First-principles data

ordered Sc₀.₅Ga₀.₅N in Pmc2₁, lattice fixed to that of ScAlN₂ / HSE06 hybrid DFT / calculated Eg 2.7 eV
ordered Zr₀.₅Ti₀.₅Ni₂Si₂ in Cmmm / r2SCAN meta-GGA / density 6.124 g/cm³ / average nearest-neighbor distance 2.364 angstrom / lattice parameter a 5.209 angstrom / lattice parameter b 9.731 angstrom / c-axis length 5.202 angstrom / average nearest-neighbor distance around Zr (CN = 16) 2.949 angstrom
CsAg₂Br₃ in Immm / HSE06 hybrid DFT (remark: without LO-TO splitting) / highest phonon wavenumber at q = 0 (without LO–TO splitting) 138 cm^-1
RbCd₄P₂As in P4/mmm / DFT (PBEsol) / calculated direct gap Eg,dir 0.236 eV
Ti₆Hf₂NbIn₃ in Cmmm / DFT (PBEsol) / volume per atom 18 Å³ per atom
Ni₄Au in R3̄m, external pressure of 8 GPa / HSEsol (remark: doubtful: the cell isn't fully relaxed) / net spin moment 0.7 μB/atom
BaScSe₂F in P4/mmm, lattice fixed to that of BaScS₂F / r2SCAN0+SOC / calculated Eg 2.4 eV
HfSeTe in P3m1, uniaxial [112̄0] strain of +3.6%, laterally clamped / rVV10 (remark: without LO-TO splitting) / highest phonon wavenumber at q = 0 (without LO–TO splitting) 192 cm^-1
Mo₃RuN₄ in P3̄m1 / PET-MAD-S 1.6 (machine-learned potential) / lowest optical-branch frequency at the BZ center (negative for an imaginary mode) 98.32 cm^-1
ordered In₀.₅Al₀.₅Au in P4/mmm / MACE-MPA-0 (machine-learned potential) (remark: doubtful: it relaxed to a cell whose proportions differ from the given one's by over 8%) / lowest optical-branch frequency at the BZ center (negative for an imaginary mode) -39.05 cm^-1
GeSi5C2 in Amm2, at 1.5 GPa / DFT-LDA / volume per atom 15 Å³ per atom
NO2 in Im-3, at 2 GPa / HSE06+D3 / lattice parameter a 7.492 angstrom / density 2.180 g/cm³ / average nearest-neighbor distance 1.187 angstrom / d_min(O–first shell) 1.187 angstrom / maximum first-shell O–neighbour separation r_max 1.187 angstrom / relative volume variation -12.52 %; vs expt.: NO2 (solid, Im-3) at ambient pressure: density 1.979 g/cm³ (78 K); NO2 (NO2 type (C26), cubic, Im-3) at ambient pressure: a = 7.77 Å
beta-BeO, +3% [100] uniaxial strain / MACE-MPA-0+D3(BJ) (machine-learned potential) / volume per atom 7 Å³ per atom; vs expt.: unstrained BeO (P42/mnm): volume 6.97 Å³/atom (diffraction)
NbCuZn in Cmcm / BEEF-vdW / volume per atom 15 Å³ per atom
ScIn2AlN4 in Cmmm, at 3 GPa / HSE06 hybrid DFT / lattice parameter a 6.302 angstrom / lattice parameter b 8.896 angstrom / c-axis length 3.166 angstrom / density 6.690 g/cm³ / average nearest-neighbor distance 2.174 angstrom / d_min(N–first shell) 2.094 angstrom
half-Heusler MgPtSb in F-43m, -1% biaxial strain in the (110) plane / LAK / density of states within about 0.2 eV of the Fermi energy 0.387 states/eV per atom / mean carrier speed at the Fermi energy 8.472 10⁵ m/s / E_strain 2.148 meV per atom / mean in-plane stress (negative in compression) -1.680 GPa